(110) chalcopyrite CuInSe2 surface in I-42d, No. 122, thickness t = 4.1 Å
functional: r²SCAN
ionization energy: 5.50 eV
experiment: CuInSe2 (I-42d): ionisation energy = 5.65 eV (single crystal, (011) face, photoelectron spectroscopy)

Ga2TeSe, sheet
functional: HSE
remark: doubtful
ionization energy: 5.86 eV

(100) Ca1 Li2 O4 Si1 surface in I-42m, No. 121, thickness t = 7.6 Å
functional: HSE06@PBE
ionization energy: 8.22 eV

N1 Sc1, (001) film, roughly 11 angstroms thick
functional: HSE
ionization energy: 4.05 eV